HSE06 gives CdK₄Cl₆ (space group R3̄c, #167) (+3% isotropic strain within the (0001) plane) a computed bandgap energy of 5.36 eV. PET-OMAD-S+D3(BJ) (machine-learned potential) predicts that ordered Ga₀.₅Al₀.₅Se (space group P6̄m2, #187) has an incompressibility of 39 GPa. PBEsol predicts that GaIn₂Sc₄N₇ (space group I4mm, #107) has a V/N of 11.4 Å³/atom. r2SCAN predicts that ordered Si₁.₅Sn₀.₅C (space group P3m1, #156) (+1.5% isotropic strain within the (0001) plane) has a computed bandgap energy of 0.00 eV. rSCAN gives Pb₂MgCaP₄ (space group Ama2, #40) a mean density of states in a window of roughly ±0.4 eV centred on E_F of 0.242 states/eV per atom. HISS gives MnK₃Cl₅ (space group I4/mcm, #140) (alternating spin-up and spin-down (101) planes) a magnetic moment per atom of 0.00 μ_B/atom. PET-OMat-S (machine-learned potential) gives Co₂Se₃ (space group R3̄, #148) an isotropic shear modulus μ (Hill approximation) of 40.33 GPa, a Young's modulus (Voigt–Reuss–Hill average) of 101.3 GPa, an elastic tensor component C11 of 138.9 GPa, an elastic tensor component C12 of 46.53 GPa, an elastic tensor component C13 of 43.93 GPa and an elastic tensor component C33 of 90.02 GPa. MACE-MPA-0 (machine-learned potential) gives Ni₃PtCuCo₃ (space group Fmmm, #69) an enthalpy of formation of 0.02 eV per atom. MACE-MPA-0 (machine-learned potential) gives Hg₂MgS₃ (space group Cc, #9) (-2.4% [010] uniaxial strain) an E_strain of 2.259 meV/atom and a uniaxial stress σ (positive in tension) of -1.165 GPa. revTPSS gives hexagonal Mg2Ni (space group P6222) (remark: doubtful: it includes the strain energy of another functional's geometry) an enthalpy of formation of -0.10 eV per atom. Measurements on it find a formation enthalpy of -39.7 kJ/mol, or -0.137 eV per atom (by calorimetry). r2SCAN gives A15 V3Sn (space group Pm-3n) (-0.5% biaxial strain in the (111) plane) an E_strain of 0.332 meV/atom and a mean biaxial stress (tension positive) of -0.472 GPa. PET-OMat-S (machine-learned potential) gives IrRbCs₂F₆ (space group I4/m, #87) a lowest optical phonon frequency at Γ (imaginary shown as negative) of 34.47 cm^-1. HSE06 gives ordered Mg₀.₂₅Cd₀.₇₅Te (space group I4̄2m, #121) (-0.75% isotropic strain within the (110) plane) a V/N of 34.6 Å³/atom. PBEsol gives AuRu₄Tb (space group F4̄3m, #216) a mean density of states in a window of roughly ±0.2 eV centred on E_F of 2.338 states/eV per atom, a spin polarization near the Fermi level of -30.19 % and a highest spin magnetic moment among all atomic sites of 5.934 μ_B. EAM (force field) gives Ni₃Ta₂ (space group P4/nmm, #129) (remark: doubtful: it relaxed to a cell whose proportions differ from the given one's by over 8%; without LO-TO splitting) a highest-frequency Γ mode without LO–TO splitting of 251 cm^-1. HSE06 predicts that NbTiLaO₆ (space group P3̄1c, #163) has a lattice parameter along the a axis of 5.197 angstrom, a unit-cell edge length c of 10.33 angstrom, a density of 5.166 g/cc and a mean NN distance of 2.010 angstrom. GFN1-xTB (tight binding) predicts that Ru₈Cr (space group I4/mmm, #139) has an isotropic shear modulus μ (Hill approximation) of 153.8 GPa, a Young's modulus (Voigt–Reuss–Hill average) of 373.9 GPa, an elastic tensor component C11 of 460.4 GPa, an elastic tensor component C12 of 45.62 GPa, an elastic tensor component C13 of 151.3 GPa and an elastic tensor component C33 of 355.0 GPa. PET-OMat-S (machine-learned potential) gives NiGe₂ (space group C2/m, #12) a V/N of 15.5 Å³/atom. MACE-MPA-0 (machine-learned potential) predicts that GaAl6NAs6 (space group Cm) has an incompressibility of 76 GPa. MACE-MPA-0 (machine-learned potential) gives Au₂CoIrSc₄ (space group R3̄m, #166) a V/N of 17.8 Å³/atom. SevenNet-l3i5 (machine-learned potential) gives Sn₂Cu₂AuNi₃ (space group Amm2, #38) (+3% [001] uniaxial strain) an E_strain of 2.871 meV/atom and a uniaxial stress σ (positive in tension) of 2.101 GPa. r2SCAN predicts that CrSi (space group P2₁3, #198) (ε = -4.5% along [110], all other strain components zero) has a mean NN distance of 2.258 angstrom, a d_min(Cr–first shell) of 2.234 angstrom and a maximum distance from Cr to its first-shell neighbors of 2.806 angstrom. MACE-MPA-0 (machine-learned potential) gives Cd5SnS5Se (space group P3m1) an incompressibility of 66 GPa. r²SCAN+D3(BJ)-ATM gives W₃V₂O₁₂ (space group Pbcn, #60) a V/N of 16.5 Å³/atom. r²SCAN+rVV10 predicts that MnSr₂Br₆ (space group R3̄, #148) (cell parameters taken from Ca₂MnBr₆) has a mean NN distance of 2.738 angstrom and an average distance from the Sr site to its 6 nearest neighbors of 3.039 angstrom. LDA gives GaW₃C₂ (space group P6₃/mmc, #194) (remark: doubtful: it includes the strain energy of another functional's geometry) an enthalpy of formation of 0.09 eV per atom. r2SCAN predicts that SnLa₄Mg₃ (space group R3̄m, #166) has an enthalpy of formation of -0.33 eV per atom. r2SCAN gives ordered AgInSe₁.₂₅S₀.₇₅ (space group P1, #1) (-1% isotropic strain within the (001) plane) a V/N of 26.5 Å³/atom. TM predicts that Cu₃Ag₂Co₂ (space group R3m, #160) (external pressure of 9 GPa) has a magnetic moment per atom of 0.48 μ_B/atom. PBEsol gives BaSiP₂O₈ (space group C2/m, #12) (-2.4% isotropic strain within the (001) plane) a V/N of 12.0 Å³/atom. HSE06 gives InHf₂Te₄ (space group P2/m, #10) (+1% [010] uniaxial strain) a mean density of states in a window of roughly ±0.2 eV centred on E_F of 0.324 states/eV per atom, an E_strain of 0.602 meV/atom and a uniaxial stress σ (positive in tension) of 0.601 GPa. HSE06 predicts that ordered W₀.₇₅Mo₀.₂₅O₃ (space group I4mm, #107) (-1.2% [100] uniaxial strain) has a lowest photon energy hν with α ≥ 10 μm⁻¹ of 2.711 eV, a 589 nm reflectivity of 17.47 %, a n at 589 nm of 2.436, a n at 193 nm of 2.053 and an Im(ñ) at 193 nm of 1.371.